Formula & Symmetry & System & experiment & Functional & Remark & Result \\
\hline
MoHfCN & P3m1 & - & - & PET-OMat-S (machine-learned potential) & without LO-TO splitting & highest phonon wavenumber at q = 0 (without LO–TO splitting) 715 cm⁻¹ \\
Ni$_6$Pt$_6$PdCo & Cm & - & - & PBEsol & - & net spin moment 0.57 μB/atom \\
AgKC$_2$N$_2$ & R-3m & - & AgKC2N2 (P-31c): highest zone-centre phonon = 2159 cm⁻¹ (single crystal, 295 K, Raman) & PBEsol & without LO-TO splitting & highest phonon wavenumber at q = 0 (without LO–TO splitting) 2192 cm⁻¹ \\
platinum pernitride (PtN$_2$) & Pa-3 & (001) biaxial strain, ε = +1.6% & - & LDA & - & hole effective mass m$_h$* harmonically averaged over directions 0.232 m_e; strain energy E$_s$ 12.42 meV atom⁻¹; half-trace of the in-plane stress tensor (compression negative) 13.21 GPa \\
ordered Ba$_{0.5}$Ca$_{1.5}$ZnNAs & Pm & - & - & PET-OMat-S (machine-learned potential) & - & bulk modulus 53 GPa \\
V6AlGa & P-4m2 & -1.5% biaxial strain in the (001) plane & - & PBEsol & - & volume per atom 13.3 Å³/atom \\
VNiO$_4$ & P2/c & - & - & HSE06 & - & net spin moment 0.17 μB/atom \\
ordered In$_{0.625}$Ga$_{0.375}$Bi & C2/m & - & - & r²SCAN & - & enthalpy of formation 0.08 eV per atom \\